First-principles data

compound; symmetry; system; expt.; theory; remark; result
ordered Pd4Te0.5S0.5; P-4; -2.4% biaxial strain parallel to (001), zero out-of-plane strain; -; HSE12s; -; theoretical band gap 0.0 eV
KSbS2; C2/c; -; -; DFT (PBEsol); without LO-TO splitting; highest zone-center phonon frequency 321 cm-1
BaO; P63mc; -; BaO (NaCl type, Fm-3m): smallest direct gap = 3.98 eV (single crystal, 2 K, direct gap at X point); CAM-B3LYP; -; theoretical smallest direct gap 6.701 eV
2H-WS2; P63/mmc; -2% biaxial strain in the (0001) plane; unstrained WS2 (P63/mmc): volume = 17.68 Å³/atom (diffraction); vdW-DF3-opt1; -; volume 17 Å³/atom
ordered LiIn0.5Al0.5Se0.5S1.5; P1; -1.6% biaxial strain parallel to (001); -; DFT (r2SCAN); -; "energy relative to the unstrained cell 1.536 meV/atom; mean in-plane stress, positive in tension -0.714 GPa"
VRu2Zn; P4/mmm; -; -; PET-OMAD-S (machine-learned potential); -; volume 13 Å³/atom
LiRuF6; P312; +2% biaxial strain in the (11-20) plane; -; vdW-DF-C09; -; net magnetic moment 0.4 μB/atom
CMo2; P-3m1; +1.5% biaxial strain parallel to (10-10); "unstrained CMo2 (CMo2 type, hexagonal, P-3m1): density = 9.06 g/cm³ (x-ray); unstrained CMo2 (CMo2 type, pseudohexagonal, P-3m1): a = 3.002, c = 4.729 Å"; DFT (r2SCAN); -; "lattice constant c 4.717 Å; density 8.865 g/cm³; mean distance to the nearest neighbour 2.108 Å; shortest distance from Mo to its first shell of neighbours 2.108 Å; longest distance from Mo to its first shell of neighbours 2.129 Å; strain normal to the (10-10) plane -1.010 %"
PbSe2; I4/mcm; -0.75% biaxial strain parallel to (001); -; DFT (LDA); without LO-TO splitting; highest zone-center phonon frequency 260 cm-1
Sc3ZnO; Pm-3m; -; -; DFT (PBEsol); -; phonon-limited resistivity at 300 K 22 μΩ cm
LaPd2Cd; R-3m; -; -; DFT (r2SCAN); -; phonon-limited resistivity at 300 K 20 μΩ cm
Ta5Cu; C2/m; -; -; hybrid DFT (HSE06); -; density of states within about 0.2 eV of the Fermi level 0.659 states/eV per atom
Pt3Cu; P4/mmm; -; -; DFT (PBEsol); -; volume 14 Å³/atom
LaAgF4; P4/mmm; -; -; DFT (r2SCAN); -; "lattice constant a 4.068 Å; lattice constant c 5.776 Å; density 5.606 g/cm³; mean distance to the nearest neighbour 2.453 Å; mean distance from La to its 8 nearest neighbours 2.432 Å"
ordered Al0.5In0.5Te; I222; -; -; DFT (r2SCAN); -; volume 31 Å³/atom
SrCuGa2Sn; Imm2; -; -; hybrid DFT (HSE06); -; density of states within about 0.2 eV of the Fermi level 0.313 states/eV per atom